DFT results

According to DFT-PBE, Sn3CdMgSe5 (space group Cm) has an average volume per atom of 25.9 Å3/atom.
At the LAK level, SnPbS2 (space group Pmm2, No. 25) (remark: doubtful: the cell may not be fully relaxed) shows an average volume per atom of 27.8 Å3/atom.
According to GFN1-xTB (tight binding), SnSi2Ge3 (space group Imm2, No. 44) (+1.2% (001) biaxial strain) has an average volume per atom of 24.7 Å3/atom.
According to CHGNet 0.3.0+D3(BJ) (machine-learned potential), Zn4RbAs3 (space group P4/mmm, No. 123) (uniaxially strained by -1.6% along [110]) has an average volume per atom of 21.5 Å3/atom. In the lab, unstrained Zn4RbAs3 (P4/mmm) shows a volume of 22.52 Å³/atom (200 K, diffraction).
At the PET-MAD-S 1.6 (machine-learned potential) level, WN (space group P63mc) (-2.4% biaxial strain in the (0001) plane) shows an average volume per atom of 11.5 Å3/atom. In the lab, unstrained WN (P-6m2) shows a volume of 10.23 Å³/atom (diffraction).
At the DFT-PBE level, cubic Laves phase Rh2Ca (under an applied pressure of 5 GPa) shows an average volume per atom of 17.4 Å3/atom.
At the DFT-PBEsol level, rutile VO2 (space group P42/mnm) (+2% uniaxial strain along [001]) shows an average volume per atom of 9.8 Å3/atom. Experimentally, unstrained VO2 (P42/mnm) has a volume of 9.77 Å³/atom (diffraction).
At the DFT-PBE level, TiCoRuSi6 (space group Imm2, No. 44) (remark: doubtful) shows an average volume per atom of 14.5 Å3/atom.
At the MACE-MPA-0 (machine-learned potential) level, TiHfSrBaO6 (space group F-43m, No. 216) (-0.75% (001) biaxial strain) shows an average volume per atom of 13.4 Å3/atom.
At the AM05 level, ZnCoTe2 (space group P-3m1, No. 164) shows an average volume per atom of 19.5 Å3/atom.
At the DFT-PBE level, PtAs2 (space group Pa-3, No. 205) shows an average volume per atom of 18.5 Å3/atom. In the lab, PtAs2 (Pa-3) shows a volume of 17.71 Å³/atom (diffraction).
At the DFT-r2SCAN level, TiNiAl2 (space group I4/mmm) (+4.5% uniaxial strain along [001]) (remark: doubtful) shows an average volume per atom of 14.0 Å3/atom.
At the MS2 level, AlN shows an average volume per atom of 10.5 Å3/atom. In experiments on it, the volume is 10.43 Å³/atom (diffraction).
According to MACE-MPA-0 (machine-learned potential), AlIn5PSb5 (space group Cm, No. 8) (uniaxially strained by +1% along [100]) has an average volume per atom of 33.3 Å3/atom.
At the DFT-PBEsol level, Mo2NbW (space group Fm-3m, No. 225) shows an average volume per atom of 15.8 Å3/atom.
At the PET-OMat-S (machine-learned potential) level, TiBiFe2O6 (space group R3) (+0.8% uniaxial strain along [1-100]) (remark: not the ground state) shows an average volume per atom of 12.2 Å3/atom.
According to DFT-r2SCAN, Mo5W (space group C2/m, No. 12) (+1% (100) biaxial strain) has an average volume per atom of 15.9 Å3/atom.
At the DFT-PBE level, Zn3Cu2O5 (space group R3m, No. 160) shows an average volume per atom of 12.1 Å3/atom.
According to MACE-MPA-0 (machine-learned potential), Tl3Cl2Br (space group P-6m2) has an average volume per atom of 36.5 Å3/atom.
According to DFT-PBEsol, Pd2CaSi2 (space group I4/mmm, No. 139) has an average volume per atom of 17.1 Å3/atom.
At the PET-MAD-S 1.6 (machine-learned potential) level, WNb3O8 (space group Cmmm, No. 65) (under an applied pressure of 9 GPa) shows an average volume per atom of 11.2 Å3/atom.
According to DFT-PBE, Ga2AgLiSi2 (space group P-3m1, No. 164) (under an applied pressure of 1.5 GPa) has an average volume per atom of 17.3 Å3/atom.
At the TPSS level, Hf3N4 (space group Fd-3m) shows an average volume per atom of 13.3 Å3/atom. As measured, Hf3N4 (I-43d) has a volume of 10.75 Å³/atom (diffraction).
At the PBE+D3(BJ) level, Mo3WSe3Te5 (space group Pm, No. 6) shows an average volume per atom of 22.7 Å3/atom.